{"compound": "ZrPdAs", "space_group": "Pmmn", "method": "r2SCAN", "formation energy from the elements [eV atom⁻¹]": -0.99}
{"compound": "K2ZnS2", "space_group": "Ibam", "method": "r2SCAN+rVV10", "formation energy from the elements [eV atom⁻¹]": -1.27}
{"compound": "monoclinic AsLiSe₂", "space_group": "Cc, no. 9", "method": "vdW-DF3-opt2", "formation energy from the elements [eV atom⁻¹]": -0.57}
{"compound": "cubic Ba₂CaO₆Se", "space_group": "Fm-3m, no. 225", "method": "r2SCAN", "formation energy from the elements [eV atom⁻¹]": -2.39}
{"compound": "monoclinic dithallium tritelluride (Tl₂Te₃)", "space_group": "Cc, no. 9", "method": "r2SCAN+rVV10", "formation energy from the elements [eV atom⁻¹]": -0.18, "experiment": "Tl2Te3 (C2/c): formation enthalpy -90.2 kJ/mol (at 298 K, by electromotive force measurements)"}
{"compound": "trigonal Al₂Mg₂S₅", "space_group": "P-3m1, no. 164", "method": "optB86b-vdW", "formation energy from the elements [eV atom⁻¹]": -1.33}
{"compound": "trigonal Hf₃LiS₆", "space_group": "P-3m1, no. 164", "method": "rev-vdW-DF2", "formation energy from the elements [eV atom⁻¹]": -1.63}
{"compound": "monoclinic Ni₃PtSi₄", "space_group": "P2₁/m, no. 11", "method": "r2SCAN", "formation energy from the elements [eV atom⁻¹]": -0.53}
{"compound": "tetragonal ordered Sn₀.₂₅Si₀.₇₅", "space_group": "P-4m2, no. 115", "method": "r2SCAN+rVV10", "formation energy from the elements [eV atom⁻¹]": 0.12}
{"compound": "full-Heusler AuBiSr₂", "method": "r2SCAN+rVV10", "formation energy from the elements [eV atom⁻¹]": -0.97}
{"compound": "cubic scandium(III) oxide", "space_group": "Ia-3, no. 206", "method": "r2SCAN", "formation energy from the elements [eV atom⁻¹]": -3.87, "experiment": "formation enthalpy -1909.9 kJ/mol (298 K)"}
{"compound": "orthorhombic BaCrN₂", "space_group": "Cmce, no. 64", "method": "r2SCAN", "formation energy from the elements [eV atom⁻¹]": -0.97}